Calculated properties

With LAK, we obtain for TiVO3 in R3c, #161 a magnetic moment per atom of 0.00 μ_B/atom. Calculations on MoCo3Ge4 in R3 with RPBE yield a magnetic moment per atom of 0.12 μ_B/atom. Calculations on MnP-type iron monophosphide in Pnma, #62 (-3% biaxial strain in the (010) plane) with r²SCAN+rVV10 yield a magnetic moment per atom of 0.00 μ_B/atom. With LDA, we obtain for L12 Ni3Ga (on the lattice of Ni3Si) a magnetic moment per atom of 0.14 μ_B/atom. As measured, Ni3Ga (Pm-3m) has a saturation moment per atom of 0.029 μB (doped with 0.1 at.% Fe; printed per Fe atom, magnetization). With r2SCAN, we obtain for NaFeRhF6 in P42nm, #102 a magnetic moment per atom of 0.45 μ_B/atom. Calculations on chromium monosilicide in P63/mmc, #194 (spins alternating (11-20) planes) with HSE06 yield a magnetic moment per atom of 0.00 μ_B/atom. With HSE03, we obtain for Bi2RuFeO6 in C2/m, #12 (at 1.5 GPa) a magnetic moment per atom of 0.60 μ_B/atom. Calculations on spinel iron chromium sulfide (at 4 GPa) with r2SCAN yield a magnetic moment per atom of 0.29 μ_B/atom. In the lab, FeCr2S4 (normal spinel, Fd-3m) at ambient pressure shows a saturation moment per atom of 0.2686 μB (single crystal, 4.2 K, SQUID magnetometry).